With DFT-PBEsol, we obtain for Pd5Zn3 [Cmmm] a D(E) averaged from about 0.2 eV below to about 0.2 eV above E_F of 0.364 states/eV per atom.

With DFT (LDA), we obtain for MnAl [Pm-3m] a volume per atom of 11.8 A^3/atom.

Calculations on WPd4 [I4/m] with SevenNet-l3i5 (machine-learned potential) (remark: without LO-TO splitting) yield a highest optical phonon frequency at Γ of 192 cm⁻¹.

With MACE-MPA-0 (machine-learned potential), we obtain for tetragonal zircon BiVO4 (+1.6% biaxial strain in the (100) plane, other dimensions held) a ΔE vs. the undeformed cell of 6.600 meV/atom and an average in-plane stress (tensile positive) of 4.217 GPa.

With DFT (r2SCAN), we obtain for Ga7P2Bi4Sb [R3m] an enthalpy of formation of -0.10 eV per atom.

With HSEsol, we obtain for P2S2Se [R-3m] an effective mass of electrons of 0.15 m_e.

With rigid-ion Morse (force field), we obtain for MgZn3O4 [Pm] (-1.5% uniaxial strain along [001]) a volume per atom of 11.7 A^3/atom.

Calculations on TiTa3B4 [Pmm2] with DFT (r2SCAN) yield a D(E) averaged from about 0.2 eV below to about 0.2 eV above E_F of 0.234 states/eV per atom.

Calculations on Nb6Mo5Ti [Immm] with DFT-PBEsol yield a D(E) averaged from about 0.4 eV below to about 0.4 eV above E_F of 0.889 states/eV per atom.

Calculations on Mn2FePd6 [Fmmm] (+1.5% shear strain between [100] and [010]) with DFT-PBEsol (remark: not the ground state) yield a D(E) averaged from about 0.2 eV below to about 0.2 eV above E_F of 0.858 states/eV per atom, a spin polarization ratio near the Fermi energy of -30.93 %, a maximum local spin moment of 3.665 μB, a ΔE vs. the undeformed cell of 0.943 meV/atom and a shear component of the stress tensor of 1.412 GPa.

With DFT-PBEsol, we obtain for RuIn3 [P42/mnm] a C33 of 122.6 GPa, a C44 of 67.37 GPa, a VRH Poisson's ratio of 0.265, a polycrystalline longitudinal elastic wave velocity v_l of 4.479 km/s, an isotropic aggregate V_S of 2.532 km/s and a Debye temperature derived from elastic moduli of 299.0 K. Experiment gives it a Debye temperature of 258 K (single crystal, calorimetric, specific heat).

With DFT-PBEsol, we obtain for Hf2Co6B [Fm-3m] (+0.75% biaxial strain in the (001) plane) a net magnetic moment μ of 0.23 Bohr magnetons per atom.

With PBEsol+DMFT, we obtain for Fe13Ge3 [Pm-3m] (+1.5% biaxial strain in the (001) plane) a largest paramagnetic-state d-shell local moment at long times of 2.303 μB and a maximum short-time (τ = 0) d-shell moment of 2.569 μB.

With PET-OMat-S (machine-learned potential), we obtain for Ta12IrRh3 [Fm-3] a volume per atom of 17.2 A^3/atom.

Calculations on Cr2MoVN4 [P-6m2] (P-6m2 order with 18% unlike pairs) with hybrid DFT (HSE06) yield a theoretical band gap of 0.00 eV.

Calculations on RbKNaP [P63mc] with DFT (LDA) yield an effective mass of electrons of 0.13 m_e.

With DFT (r2SCAN), we obtain for Pd2Ga [C2/m] an enthalpy of formation of -0.59 eV per atom. Experiment gives Pd2Ga (Pnma) a formation enthalpy of -193.2 kJ/mol (powder, direct synthesis calorimetry).

Calculations on Ni9ZnBi2 [P4/mmm] with DFT-PBEsol yield a volume per atom of 12.5 A^3/atom.

With HSE06@PBE, we obtain for Mg4S2SeTe [P3m1] (-1% biaxial strain in the (0001) plane) a theoretical E_g (direct) of 2.150 eV.

Calculations on RuNiAl2 [P4/mmm] with hybrid DFT (HSE06) (remark: doubtful: the reference from which the result counts may be unsound) yield an enthalpy of formation of -0.85 eV per atom.

Calculations on ZrRh4Ga3 [R-3m] (-1% biaxial strain in the (0001) plane) with DFT (r2SCAN) yield a strain along the (0001) plane normal of 1.109 %.

Calculations on HfZrSbP [P-6m2] with rSCAN (remark: doubtful: it includes the strain energy of another functional's geometry) yield an enthalpy of formation of -1.21 eV per atom.

With DFT-PBEsol, we obtain for BaAl2ZrO6 [P21/c] (-1.2% biaxial strain in the (001) plane) (remark: doubtful) an effective mass of electrons of 0.84 m_e.

Calculations on Y2ScIrAl3Sn2 [Amm2] with SevenNet-0 (machine-learned potential) yield an enthalpy of formation of -0.77 eV per atom.